DFT results

crystal & space group & case & measured & theory & result \\
\hline
fcc Ti & - & - & Ti (P63/mmc): Poisson's ratio = 0.321 (293 K), longitudinal speed of sound = 6.07 km/s (polycrystal, 295 K), transverse speed of sound = 3.125 km/s (polycrystal, 295 K), Debye temperature = 425 K (calorimetric, low-temperature specific heat) & EAM (force field) & ν (Hill average) 0.345; longitudinal wave velocity of the polycrystalline aggregate 5.697 km/s; S-wave velocity of the polycrystalline material 2.770 km/s; θ$_{D}$^el 354.1 K \\
ZrTi$_{5}$N$_{6}$ & No. 12 & - & - & GFN1-xTB (tight binding) & arithmetic mean of the Voigt and Reuss shear moduli 116.2 GPa; isotropic Young's modulus in the Voigt–Reuss–Hill (VRH) scheme 298.9 GPa; ν (Hill average) 0.286; longitudinal wave velocity of the polycrystalline aggregate 7.912 km/s; S-wave velocity of the polycrystalline material 4.330 km/s; θ$_{D}$^el 684.6 K \\
MoCu & P4/mmm & - & - & GGA-PBEsol & S-wave velocity of the polycrystalline material 2.536 km/s; θ$_{D}$^el 358.9 K \\
Sc$_{2}$GaN$_{3}$ & No. 71 & - & - & PET-OMat-S+D3(BJ) (machine-learned potential) & cell volume per atom 11 Å^3/atom \\
SiO$_{2}$ & No. 152 & (0001) in-plane biaxial strain of +3.6%, no out-of-plane cell relaxation & unstrained SiO2 (quartz, P3121): band gap = 9.0 eV (approximate) & HSE06+D4 & calculated VBM–CBM gap 7.6 eV \\
ordered Sb$_{2}$Se$_{0.5}$S$_{2.5}$ & No. 11 & - & - & vdW-DF-cx & hole effective mass (harmonic mean over directions) 1.071 m_0 \\
B1 CsI & - & - & CsI (B2 (CsCl-type), Pm-3m): band gap = 6.3 eV & GW (G₀W₀@PBE) & calculated VBM–CBM gap 6.1 eV \\
Bi & Fm-3m & - & - & SevenNet-l3i5 (machine-learned potential) & total-energy difference E − E_Pm$\bar{3}$m 75.89 meV per atom \\